Calculated properties

- GaZnAg$_2$Sc$_4$ (space group R$\bar{3}$m, rhombohedral), Ta incorporated on the Sc sublattice (next to 4 Ag, 3 Ga and 1 Zn), 1-in-16 replacement: r2SCAN meta-GGA unit-cell parameter a 4.751 Å, c 23.50 Å, average bond length at the dopant site (8 nearest neighbors) 2.904 Å, ΔV$_{atom}$/V$_{atom}$ -1.172 %
- Ni$_5$MnP (space group P4/mmm, tetragonal), neutral Ni antisite on the P site, 28-atom supercell, referenced to the pure elements: PET-OMat-S (machine-learned potential) formation energy 3.32 eV
- LiAg2NbSe4 (space group P-42m), neutral Nb vacancy, 32-atom cell, from the pure elements: r2SCAN meta-GGA formation energy 5.79 eV
- Ta$_2$MgSe$_2$S$_2$ (space group Pnnm, orthorhombic): SOGGA (remark: doubtful: the gap is so narrow that the bands may be inverted) direction-averaged hole mass m$_h$ (harmonic mean) 0.626 m0
- Cu$_3$BaO$_4$ (space group Cmmm, orthorhombic), Mg incorporated on the Cu sublattice (site 1 of 2), 1-in-12 replacement: r2SCAN meta-GGA density of states within about 0.4 eV of the Fermi energy 0.040 states/eV per atom, spin polarisation near the Fermi level 53.57 %, total spin magnetic moment of the cell 5 μ_B, highest spin magnetic moment among all atomic sites 0.601 μ_B
- AgSr$_2$GeSi$_2$ (space group Fmmm, orthorhombic), Al incorporated on the Si sublattice, 1-in-8 replacement: r2SCAN meta-GGA unit-cell parameter a 8.593 Å, cell length b 9.239 Å, c 14.87 Å, average bond length at the dopant site (3 nearest neighbors) 2.471 Å, ΔV$_{atom}$/V$_{atom}$ 1.026 %
- Pd$_3$Ge$_4$ (space group C2/m, monoclinic): SG4 calculated band gap 0.00 eV
- Zr$_5$ScN$_6$ (space group C2/m, monoclinic), Hf incorporated on the Zr sublattice (site 3 of 3), 1-in-15 replacement: r2SCAN+D3(BJ) energy of substitution 0.04 eV
- Zr$_4$HfN$_4$ (space group I4/m, tetragonal), Bi incorporated on the Hf sublattice, 1-in-4 replacement: r2SCAN meta-GGA unit-cell parameter a 7.276 Å, c 4.606 Å, average bond length at the dopant site (4 nearest neighbors) 2.484 Å, ΔV$_{atom}$/V$_{atom}$ 1.594 %
- NiAgSO$_4$F (space group P$\bar{1}$, triclinic): DFT (PBEsol) highest spin magnetic moment among all atomic sites 1.590 μ_B
- ordered In$_{0.75}$Ga$_{0.25}$P$_{0.75}$As$_{0.25}$ (space group Amm2, orthorhombic), Hg incorporated on the Ga sublattice, 1-in-4 replacement: mTASK calculated largest gap near E$_F$ 1.287 eV, calculated E$_{LUMO}$ − E$_{HOMO}$ 0.000 eV
- Al$_4$Ga$_2$InN$_7$ (space group R3m, rhombohedral), neutral Li interstitial defect, 42 atoms/cell: rev-vdW-DF2 calculated largest gap near E$_F$ 1.096 eV, calculated E$_{LUMO}$ − E$_{HOMO}$ 0.000 eV
- AlPd$_3$Ag$_5$ (space group Imm2, orthorhombic): DFT (PBEsol) density of states within about 0.4 eV of the Fermi energy 0.300 states/eV per atom, ΔH$_{mix}$ relative to Pd$_8$Al (I4/mmm) and Ag$_8$Al (I4/mmm) -61.16 meV atom⁻¹
- WTiMo2S8 (space group Imm2), neutral W-on-Mo antisite, 24-atom cell: r2SCAN+D3(BJ) density of states within about 0.4 eV of the Fermi energy 0.251 states/eV per atom
- Au$_3$NiKC$_6$N$_6$ (space group P312, trigonal), neutral H interstitial defect, 34-atom supercell, referenced to the pure elements: vdW-DF2 (remark: doubtful: it includes the strain energy of another functional's geometry) formation energy 1.10 eV
- TiCu$_3$LiTe$_4$ (space group P$\bar{4}$3m, cubic), Na incorporated on the Li sublattice, 1-in-4 replacement: DFT-LDA calculated largest gap near E$_F$ 0.990 eV, calculated E$_{LUMO}$ − E$_{HOMO}$ 0.990 eV [expt.: undoped TiCu3LiTe4 (P-43m): band gap 1.34 eV (powder, diffuse reflectance)]
- NbIr4Al5 (space group P4/mmm), (110) surface, 6.3 Å film: HSE06 hybrid DFT calculated band gap 0.00 eV
- VMo$_3$Se$_3$Te$_5$ (space group P3m1, trigonal): optB88-vdW density of states within about 0.4 eV of the Fermi energy 0.202 states/eV per atom, spin polarisation near the Fermi level -14.02 %, highest spin magnetic moment among all atomic sites 1.071 μ_B
- Al$_2$Si$_2$P$_3$Br$_3$ (space group P31m, trigonal), isolated sheet, thickness 1 layer: sX-LDA calculated band gap 2.83 eV
- PdGd$_2$BaO$_5$ (space group P4/mbm, tetragonal), (101) facet, 4.4 Å thick: DFT (PBEsol) conduction band minimum below the vacuum level 3.03 eV
- orthorhombic BFO, (001) facet, 10.7 Å thick: HSE06 hybrid DFT (remark: not the ground state; doubtful) calculated band gap 1.66 eV
- Pd4Ge (space group Cmmm), (100) surface, 8.0 Å film: rev-vdW-DF2 (remark: doubtful: it includes the strain energy of another functional's geometry) surface energy 1.47 J/m²
- Nb$_2$BaLiO$_6$ (space group P4/mmm, tetragonal): MS0 density of states within about 0.4 eV of the Fermi energy 0.176 states/eV per atom
- ZnBeTeS (space group Cm, monoclinic): r2SCAN meta-GGA (remark: doubtful: it includes the strain energy of another functional's geometry) ΔH$_{mix}$ relative to BeZnTe$_2$ (R3m) and BeZnS$_2$ (R3m) 67.48 meV atom⁻¹
- Cu$_2$IrMg$_4$, (0001)-oriented slab, ≈14-Å-thick layer with the outermost Mg substituted by Cd, indices in the ordered crystal's lattice basis: v2-sregTM density of states within about 0.2 eV of the Fermi energy 0.543 states/eV per atom
- AlBa$_2$ (space group C2/m, monoclinic), (010) facet, 4.5 Å thick: vdW-DF2 density of states within about 0.2 eV of the Fermi energy 1.877 states/eV per atom
- Ni$_4$La$_2$MgGe$_3$ (space group P$\bar{4}$m2, tetragonal), neutral La vacancy, 30 atoms/cell: HSE06 hybrid DFT density of states within about 0.4 eV of the Fermi energy 0.490 states/eV per atom
- Hf$_2$AgLi$_3$Ba$_4$S$_{10}$ (space group P1, triclinic): r2SCAN meta-GGA (remark: doubtful: it includes the strain energy of another functional's geometry) enthalpy of formation -1.91 eV per atom
- Ag$_4$SrGe$_2$ (space group Cmmm, orthorhombic), (100) facet, 11.0 Å thick: HISS (remark: doubtful) density of states within about 0.2 eV of the Fermi energy 0.300 states/eV per atom
- MgZrRuRh (space group P4mm): r2SCAN meta-GGA unit-cell parameter a 3.214 Å, c 6.266 Å
- SnPd$_2$Pt$_2$ (space group C2/m, monoclinic), (001) facet, 13.3 Å thick: HSE06 hybrid DFT (remark: doubtful: it includes the strain energy of another functional's geometry) surface energy 1.80 J/m²
- CdCu$_2$SiSSe$_3$ (space group Cm, monoclinic), (010) facet, 11.9 Å thick: DFT (PBEsol) VBM depth below vacuum 5.42 eV